Simulation summary

According to GW (G0W0@r2SCAN), V2MoO8 (space group Cmm2) (-1% biaxial strain in the (010) plane) has a calculated lowest direct bandgap of 2.462 eV.
According to HSE06, TiO2(B) (space group C2/m) (+2.25% shear strain between [001] and [010]) has a calculated lowest direct bandgap of 4.646 eV, a strain-induced change in total energy of 1.243 meV/atom and a shear stress component of 1.496 GPa. Experiment gives unstrained TiO2 (anatase, I41/amd) a smallest direct gap of 3.5 eV.
At the HSE06 level, Ru2Ge3 (space group R-3c) (+1% biaxial strain in the (10-10) plane) shows a calculated lowest direct bandgap of 1.062 eV, a strain-induced change in total energy of 2.896 meV/atom and an average in-plane stress (tensile positive) of 2.794 GPa. Measurements on unstrained Ru2Ge3 (tetragonal high-temperature phase, P-4c2) find a band gap of 0.34 eV (high-temperature phase, gap derived from resistivity, resistivity vs temperature).
At the HSE06 level, Ge5STe4 (space group R-3m) shows a calculated lowest direct bandgap of 0.444 eV.
According to r2SCAN0, MgTiS3 (space group C2/c) has a calculated lowest direct bandgap of 3.229 eV.
At the HSE06 level, Ba2GeSe4 (space group P21/m) shows a calculated lowest direct bandgap of 2.450 eV.
At the PBEsol level, NaCu2VSe4 (space group P-42m) shows a calculated lowest direct bandgap of 0.911 eV.
According to HSE06, Cd5S3Se2 (space group Immm) has a calculated lowest direct bandgap of 0.901 eV.
According to HSE06, SrCaMg4O6 (space group C2/m) (+0.5% biaxial strain in the (001) plane) has a calculated lowest direct bandgap of 4.942 eV, a strain-induced change in total energy of 0.439 meV/atom and an average in-plane stress (tensile positive) of 1.426 GPa.
According to GLLB-SC, scheelite yttrium niobate has a calculated lowest direct bandgap of 6.697 eV. As measured, YNbO4 (monoclinic fergusonite, C2/c) has a band gap of 4.55 eV (powder, UV-vis diffuse reflectance).
At the HSE06 level, HfTi2GeO8 (space group Cmmm) shows a calculated lowest direct bandgap of 3.454 eV.
According to PBE0@PBE, Pb2ZrSnO6 (space group Pm) has a calculated lowest direct bandgap of 4.511 eV.
At the r2SCANh level, LiH4PCO3 (space group P2_1/c) (-2.4% uniaxial strain along [010]) shows a calculated lowest direct bandgap of 7.717 eV.
At the HSE06 level, CdAl2SnO6 (space group P-3m1) shows a calculated lowest direct bandgap of 0.401 eV.
At the HSE06+D3(BJ) level, C30H10F6N2O4S2 (space group P2_1/c) (at 2 GPa) shows a calculated lowest direct bandgap of 1.399 eV.
According to HSE06, wurtzite-stannite copper cadmium germanium sulfide (+1% biaxial strain in the (010) plane, other dimensions held) has a calculated lowest direct bandgap of 1.709 eV, a strain-induced change in total energy of 1.601 meV/atom and an average in-plane stress (tensile positive) of 1.614 GPa. Experimentally, unstrained Cu2CdGeS4 (wurtz-stannite, Pmn21) has a band gap of 2.0 eV (300 K, average or recommended value).
According to rev-vdW-DF2, GaSCl (space group Amm2) (+1.5% biaxial strain in the (001) plane) has a calculated lowest direct bandgap of 2.655 eV.
According to HSE06, Pb3Hg4STe6 (space group R3m) has a calculated lowest direct bandgap of 0.703 eV.
According to GW (G0W0@LDA), SrAuO2 (space group C2/m) (-1% uniaxial strain along [010]) has a calculated lowest direct bandgap of 3.238 eV.
At the HSE06 level, Mg2CdZnTe4 (space group Cm) (-0.5% uniaxial strain along [001]) shows a calculated lowest direct bandgap of 2.300 eV and a direction-averaged hole mass mh (harmonic mean) of 0.395 m_0.
According to HSE06, CaZn3Se3Te (space group R3m) has a calculated lowest direct bandgap of 1.738 eV.
At the r2SCAN0 level, chalcopyrite silver aluminum selenide (+1.6% uniaxial strain along [110]) shows a calculated lowest direct bandgap of 3.271 eV and a median of the optical transition energies of 7.571 eV. Experiment gives unstrained AgAlSe2 (I-42d) a band gap of 2.55 eV.
According to HSE06+D3(BJ), CI3F3Ge (space group C2/m) has a calculated lowest direct bandgap of 2.812 eV.
According to PBEsol, RbRhS2 (space group R3m) (on the lattice of CsRhS2) has a calculated lowest direct bandgap of 1.150 eV.